Zn4NiPt5 (#123); PBEsol+SOC; theoretical bandgap energy: 0.00 eV
Zn4Fe3Mn2 (#164), under an applied pressure of 12 GPa; PBEsol; net spin moment: 1.22 μB/atom
ordered Zn0.5Hg0.5S0.25Se0.5Te0.25 (#38); MACE-MPA-0 (machine-learned potential) (remark: without LO-TO splitting); ω_max(Γ): 205 1/cm
GeIn2S4 (#12); mTASK (remark: doubtful); CBM effective mass: 0.26 m_e
AlB2-type TaB2 (#191), ε_[0001] = -1.5%, uniaxial; TPSS; DOS near EF (about ±0.2 eV): 0.324 states/eV per atom; mean Fermi velocity ⟨vF⟩: 8.907 10⁵ m/s
C4H12I4N2 (#2); AK13; relative permittivity εr (electronic contribution, averaged over directions): 3.634; orientationally averaged refractive index in the long-wavelength limit: 1.906
Cu2PbTe3 (Imm2); PBEsol; volume per atom: 28.9 Å³/atom
SnS2 (#14), biaxially strained by -2% in the (100) plane; LDA; theoretical bandgap energy: 1.85 eV; vs experiment: unstrained SnS2 (P-3m1): band gap 2.28 eV (single crystal, XPS and inverse photoemission)